When Co3Ta (Pm-3m) is measured, the volume is 12.36 Å³/atom (diffraction). We ran r²SCAN on L12 Co$_{3}$Ta (spin-paired calculation) and found that its volume is 11.7 Å³/atom.
When Pd$_{2}$MgLa$_{2}$ (P4/mbm, tetragonal) is calculated with PBE, the volume is 25.3 Å³/atom.
We ran r²SCAN on Zr2NiSb3 (P-4m2) (no spin) and found that its volume is 21.7 Å³/atom.
When RhLaGe (Pnma, orthorhombic) is calculated with r²SCAN, the volume is 20.7 Å³/atom.
We ran HSE06 on MnCo$_{3}$F$_{12}$ (P$\bar{1}$, triclinic) and found that its volume is 12.9 Å³/atom.
We ran r²SCAN on Bi$_{2}$Si$_{2}$O$_{7}$ (P2$_{1}$/m, monoclinic) and found that its volume is 13.9 Å³/atom.
We ran r²SCAN+rVV10 on YOHSe (P2$_{1}$/m, monoclinic) (spin-paired calculation) and found that its volume is 16.5 Å³/atom.
When TiSrBaGeO$_{6}$ (F$\bar{4}$3m, cubic) is calculated with r²SCAN, the volume is 11.9 Å³/atom.
When Ni$_{2}$CoLuB$_{2}$ (Cmmm, orthorhombic) is calculated with r²SCAN, the volume is 10.6 Å³/atom.
When Cs2LaBr5 (P21/m) is calculated with r²SCAN+rVV10, the volume is 41.4 Å³/atom.
When Fe$_{2}$C (P4$_{2}$/mnm, tetragonal) is calculated with PBE, the volume is 9.7 Å³/atom.
We ran r²SCAN+U+rVV10 on MnB$_{2}$O$_{4}$ (C2/c, monoclinic) and found that its volume is 8.3 Å³/atom.
When Pr$_{2}$LiS$_{2}$F$_{3}$ (Immm, orthorhombic) is calculated with r²SCAN, the volume is 16.3 Å³/atom.
We ran r²SCAN on Mn$_{3}$HF$_{5}$ (Pmn2$_{1}$, orthorhombic) and found that its volume is 12.5 Å³/atom.
We ran r²SCAN on Eu2ReH7 (Fmm2) and found that its volume is 11.7 Å³/atom.
We ran r²SCAN+U+rVV10 on Mn$_{12}$F$_{23}$ (Cmmm, orthorhombic) and found that its volume is 13.3 Å³/atom.
Experiment gives HgO (Imm2) a volume of 16.13 Å³/atom (diffraction). We ran r²SCAN+rVV10 on HgO (I4/m, tetragonal) and found that its volume is 18.1 Å³/atom.
We ran HSE06 on GaCuPr$_{2}$O$_{6}$ (P2$_{1}$/c, monoclinic) and found that its volume is 11.6 Å³/atom.
We ran r²SCAN+rVV10 on W$_{3}$Se$_{4}$Br$_{2}$Cl$_{2}$ (Cm, monoclinic) and found that its volume is 22.9 Å³/atom.
When Sr3TeS2 (P-3m1) is calculated with r²SCAN, the volume is 30.7 Å³/atom.
We ran r²SCAN on NaReN2 (P63/mmc) and found that its volume is 10.4 Å³/atom.
Measurements on GdMg3 (Fm-3m) find a volume of 24.41 Å³/atom (diffraction). When GdMg3 (Fm-3m) is calculated with PBE, the volume is 24.9 Å³/atom.
When YCa$_{2}$LiO$_{4}$ (Fmmm, orthorhombic) is calculated with r²SCAN, the volume is 13.2 Å³/atom.
When YHSe (P$\bar{6}$2m, hexagonal) is calculated with PBE, the volume is 17.9 Å³/atom.